First-principles data

| crystal | symmetry | observed | method | result |
|---|---|---|---|---|
| cubic Pd2ZrIn | Fm-3m | a = 6.553 Å (polycrystal, powder X-ray diffraction) | RPBE | lattice constant a 6.682 Å |
| orthorhombic Ba2SiO4 | Pnma | a = 7.513, b = 5.772, c = 10.225 Å (diffraction, on the paper's own axes) | revPBE+D3 | lattice constant a 7.516 Å; b-axis length 5.816 Å; cell parameter along the c axis 10.287 Å |
| orthorhombic Bi2Ga4O9 | Pbam | a = 7.848, b = 8.23, c = 5.875 Å (293 K, diffraction, on the paper's own axes) | MS2 | lattice constant a 7.932 Å; b-axis length 8.332 Å; cell parameter along the c axis 5.921 Å |
| PbCl2-type thorium disulfide | - | a = 7.263, b = 4.267, c = 8.617 Å (diffraction, on the paper's own axes) | revPBE | lattice constant a 7.311 Å; b-axis length 4.337 Å; cell parameter along the c axis 8.691 Å |
| chromite (FeCr2O4) | - | a = 8.392 Å (powder XRD) | PBE | lattice constant a 8.380 Å |
| orthorhombic rubidium tetrachlorocuprate | Cmce | a = 15.534, b = 7.197, c = 7.187 Å (diffraction, on the paper's own axes) | rev-vdW-DF2 | lattice constant a 15.689 Å; b-axis length 7.042 Å; cell parameter along the c axis 7.043 Å |
| defect stannite HgIn2Te4 | - | a = 6.186, c = 12.37 Å (defect stannite) | PBE | lattice constant a 6.319 Å; cell parameter along the c axis 12.955 Å |
| orthorhombic bismuth selenoiodide | Pnma | a = 8.697, b = 4.221, c = 10.574 Å (293 K, diffraction, on the paper's own axes) | optB86b-vdW | lattice constant a 8.730 Å; b-axis length 4.223 Å; cell parameter along the c axis 10.664 Å |
| CaTi2O4-type magnesium chromite | - | a = 2.851, b = 9.489, c = 9.679 Å (powder, X-ray diffraction, on the paper's own axes) | r²SCAN+D4 | lattice constant a 2.835 Å; b-axis length 9.464 Å; cell parameter along the c axis 9.649 Å |
| A15 Zr3Au | Pm-3n | a = 5.482 Å (A15) | optB88-vdW | lattice constant a 5.506 Å |
| hexagonal copper hydride | P63mc | a = 2.899, c = 4.623 Å (wurtzite) | r2SCAN | lattice constant a 2.828 Å; cell parameter along the c axis 4.532 Å |
| cubic gold | Fm-3m | a = 4.08 Å (fcc) | r2SCAN | lattice constant a 4.124 Å |
| SiI4 | Pa-3 | a = 12.01 Å (cubic) | optB86b-vdW | lattice constant a 11.800 Å |
| CsLaP4O12 | P21 | - | revPBE+D3 | lattice constant a 7.286 Å; b-axis length 9.351 Å; cell parameter along the c axis 8.903 Å; lattice angle β 99.51 degrees |
| Bi2MnTe4 | R-3m | a = 4.314, c = 40.741 Å | AM05 | lattice constant a 4.281 Å; cell parameter along the c axis 41.331 Å |
| monoclinic Pb3Bi(PO4)3 | Cc | - | AM05 | lattice constant a 10.481 Å; b-axis length 14.799 Å; cell parameter along the c axis 9.062 Å; lattice angle β 125.27 degrees |